Calculated properties

[revPBE] Sr₂HfSnO₆ (strontium hafnium tin oxide) [No. 87]: calculated band gap = 4.34 eV
[r²SCAN] GeTi₃O₈ [No. 10]: calculated band gap = 2.02 eV
[r²SCAN] MgCd₅S₆ (magnesium cadmium sulfide) [No. 157]: calculated band gap = 1.97 eV
[r²SCAN+D3(BJ)] AlB₃N₄ [No. 44], P = 4.5 GPa: calculated band gap = 3.49 eV
[PBEsol] Ag₂PdBr₄ (silver palladium bromide) [No. 123]: calculated band gap = 0.18 eV
[GFN1-xTB (tight binding)] MoSSe [No. 187], -2.4% [11̄00] uniaxial strain, lateral dimensions fixed (remark: doubtful: it relaxed to a cell whose proportions differ from the given one's by over 8%): calculated band gap = 0.70 eV [measured: MoSSe (P3m1): optical gap = 1.68 eV (film, 1 layer, photoluminescence)]
[HSE06] Y₆ScInN₈ (yttrium scandium indium nitride) [No. 10]: calculated band gap = 1.46 eV
[HSE06@PBE] Ga₃AsP₂O₁₂ [No. 5], (100) plane strained biaxially by +1.6%: calculated band gap = 5.89 eV
[PBEsol] Ba₂ZrRuO₆ (barium zirconium ruthenium oxide) [No. 225], constrained to the Ba₂TiRuO₆ lattice: calculated band gap = 0.00 eV
[GFN1-xTB (tight binding)] gamma-Si3N4 [Fd-3m], at 8 GPa: calculated band gap = 4.68 eV [measured: Si3N4 (Fd-3m) at ambient pressure: band gap = 4.85 eV (powder, soft X-ray emission and absorption)]
[HSEsol] MgSiN2 [P3m1], on the lattice of MgGeN2: calculated band gap = 2.24 eV [measured: unstrained MgSiN2 (wurtzite-type superstructure, orthorhombic, Pna21): band gap = 5.6 eV (powder, X-ray absorption and emission spectroscopy)]
[vdW-DF-cx] NbHf₆C₄N₃ [No. 160], (112̄0) plane strained biaxially by -1%: calculated band gap = 0.00 eV
[GW (G0W0@PBE)] anatase HfO2 [I41/amd]: calculated band gap = 6.28 eV [measured: HfO2 (monoclinic, P21/c): band gap = 5.7 eV]
[PBEsol] RuCuAl intermetallic [No. 156], P = 9 GPa: calculated band gap = 0.00 eV
[r²SCAN] SrCaSn2O6 [Fm-3m], at 7.5 GPa: calculated band gap = 2.90 eV
[PBEsol] Sc₂AlN₃ (scandium aluminum nitride) [No. 164], +2% [112̄0] uniaxial strain, lateral dimensions fixed: calculated band gap = 0.20 eV
[PBE0@PBE] Sn3GeS8 [P2/m]: calculated band gap = 2.35 eV
[GW (G0W0@PBE)] tausonite (TiSrO₃), (001) plane strained biaxially by -1.6%: calculated band gap = 3.39 eV [measured: unstrained TiSrO3 (Pm-3m): band gap = 3.2 eV (bulk)]
[HSE06@PBE] delafossite AlAgO₂ [No. 166]: calculated band gap = 2.82 eV [measured: optical gap = 3.6 eV (powder, diffuse reflectance)]
[WC] layered Li2MnO3 [C2/m]: calculated band gap = 1.85 eV [measured: optical gap = 2.03 eV (roughly, at an unstated temperature, from the optical absorption edge)]
[HSE06@PBE] K2AgSbI6 [Fm-3m]: calculated band gap = 0.90 eV
[PBE] Cd₅S₂Se₂Te [No. 119], P = 2 GPa: calculated band gap = 0.60 eV
[rSCAN] Hf3Ti3PtAl2 [Amm2]: calculated band gap = 0.00 eV
[PBE] B₄P₂AsSb [No. 160]: calculated band gap = 0.36 eV
[PBEsol] Zn₂Co₂Ru₂SiGe [No. 115], +6.75% shear, axes [100] and [001]: calculated band gap = 0.00 eV
[PBE] CoNi₂Al intermetallic [No. 160]: calculated band gap = 0.00 eV
[GW (G0W0@PBE)] MgS₂ (magnesium sulfide) [No. 166], +1.5% shear, axes [0001] and [11̄00]: calculated band gap = 2.41 eV
[PBEsol] CsRbSiBrI5 [Imm2], +0.8% biaxial strain in the (001) plane: calculated band gap = 0.16 eV
[HSE06@PBE] InAl3O6 [Cm], +1.6% biaxial strain in the (001) plane: calculated band gap = 4.92 eV
[PBE0@PBE] Ge₄S₃Se₅ [No. 5], +2% biaxial strain parallel to (001), zero out-of-plane strain: calculated band gap = 3.43 eV
[PBE] TaWMo₃Cu intermetallic [No. 160]: calculated band gap = 0.00 eV
[HSE06] AsSb3STe5 [R3m]: calculated band gap = 0.48 eV